Calculated properties

| compound | space group | functional | result | measured |
|---|---|---|---|---|
| LaCo3NiB4 | P2 | DFT-PBE | bulk modulus 198 GPa | - |
| FeRh2Zn | P4/mmm | DFT (r2SCAN) | energy of formation -0.40 eV/atom | - |
| MnNiCuSb | F-43m | DFT (r2SCAN) | largest atomic moment 3.93 μB; magnetisation 0.89 T; size of the spin polarisation at Fermi level 17 %; lead of parallel spins over the best other order 81 meV per magnetic atom | saturation moment per atom = 0.9625 μB (LiMgPdSb-type cubic Heusler, powder, 5 K, SQUID VSM magnetisation) |
| RbWSbO6 | Ima2 | hybrid DFT (HSE06) | computed least direct gap 4.65 eV | - |
| CsMoO3Cl | Pnma | DFT (r2SCAN) | computed least direct gap 4.41 eV | - |
| NaLaMgSb2 | P3m1 | DFT (r2SCAN) | density 4.63 g/cm³; cohesive energy 3.29 eV/atom | - |
| Zr2Fe9Si8 | P6/mmm | DFT (r2SCAN) | energy of formation -0.41 eV/atom | - |
| CsNaMn2As2 | P4mm | r2SCAN+rVV10 | largest atomic moment 3.97 μB; magnetisation 0.00 T; lead of parallel spins over the best other order -408.6 meV per magnetic atom | - |
| Mn3Br5 | P21/m | r2SCAN+U | computed band gap 2.32 eV | - |
| ScVBO4 | Pnma | hybrid DFT (HSE06) | computed least direct gap 3.51 eV; density 4.11 g/cm³ | - |
| MnAlO3 | P-1 | r2SCAN+U | density 4.58 g/cm³; energy above competing phases 41 meV/atom | - |
| Cs8Co2S6Br3 | P1 | r2SCAN+rVV10 | energy of formation -1.30 eV/atom | - |
| BaClF | P63/mmc | r2SCAN0 | volume 24.0 Å³/atom | BaClF (P4/nmm): volume = 23.56 Å³/atom (diffraction) |
| HgAl2S4 | I-4 | DFT (r2SCAN) | net moment 0.00 μB/atom | - |
| CsNaCdTe2 | Cccm | r2SCANh | computed least direct gap 2.69 eV; density 4.58 g/cm³ | - |
| Zr5BeSn3 | P63/mcm | DFT-PBEsol | net moment 0.00 μB/atom | - |